Simulation summary

Experiment gives undoped Cu2CdSnS4 (I-42m) a band gap of 1.38 eV. DFT-HSE06 predicts that Hg substituting for Cd in Cu2CdSnS4 (Pmn21) (1 in 4) has a calculated widest gap near the Fermi level of 1.160 eV and a calculated gap between filled and empty levels of 1.160 eV. DFT-HSE06 gives Br replacing Se (next to 4 Cd) in trigonal Mg2Cd4S3Se3 (P3m1, trigonal) (1 out of 12) a calculated widest gap near the Fermi level of 1.672 eV and a calculated gap between filled and empty levels of 0.000 eV. DFT-HSE06 predicts that a neutral Cd monovacancy (site 4 of 5) in monoclinic Cd5ZnTe6 (Pm, monoclinic) (24-atom supercell) has a calculated widest gap near the Fermi level of 1.577 eV and a calculated gap between filled and empty levels of 0.000 eV. r²SCAN+rVV10 gives In substituting for Fe (site 1 of 2) in Rb4K2Fe2O5 (Cm) (1 in 4) a calculated widest gap near the Fermi level of 0.945 eV and a calculated gap between filled and empty levels of 0.945 eV. DFT-HSE06 gives Bi replacing Ti in orthorhombic AgCrTiS4 (I212121, orthorhombic) (1 out of 4) a calculated widest gap near the Fermi level of 0.227 eV, a calculated gap between filled and empty levels of 0.227 eV, a net spin moment of the cell of 11 μB and a largest spin moment on one atom of 2.950 μB. DFT-HSE06 gives orthorhombic Cs2GeAs2 (Ibam, orthorhombic) a calculated widest gap near the Fermi level of 1.631 eV and a calculated gap between filled and empty levels of 1.631 eV. DD-RSH-CAM gives Mo replacing Si in orthorhombic ZnSiO3 (Ibam, orthorhombic) (1 out of 8) (remark: doubtful) a calculated widest gap near the Fermi level of 5.562 eV. DFT-r2SCAN predicts that a neutral I monovacancy in monoclinic Na2HSI (P21/m, monoclinic) (40-atom supercell) has a calculated widest gap near the Fermi level of 3.003 eV and a calculated gap between filled and empty levels of 0.181 eV. Experiment gives undoped BaSi2 (Pnma) a band gap of 1.24 eV (diffuse reflectance). DFT-HSE06 gives N replacing Si in SrSi2-type BaSi2 (3.12% N substitution) (remark: doubtful) a calculated widest gap near the Fermi level of 0.321 eV and a calculated gap between filled and empty levels of 0.000 eV. DFT-HSE06 predicts that a neutral As-on-In antisite in In2Ga3As4Sb (I-4m2) (30-atom cell) has a calculated widest gap near the Fermi level of 0.506 eV and a calculated gap between filled and empty levels of 0.506 eV. DFT-HSE06 predicts that Sb replacing P (site 2 of 3) in monoclinic GaAlNP (Cm, monoclinic) (1 out of 9) has a calculated widest gap near the Fermi level of 0.363 eV and a calculated gap between filled and empty levels of 0.363 eV. Measurements on undoped AgGaO2 (α, delafossite, R-3m) find a band gap of 2.38 eV. TM gives Ge substituting for Ag in α-AgGaO2 (R-3m) (1 in 7) a calculated widest gap near the Fermi level of 1.149 eV and a calculated gap between filled and empty levels of 0.000 eV.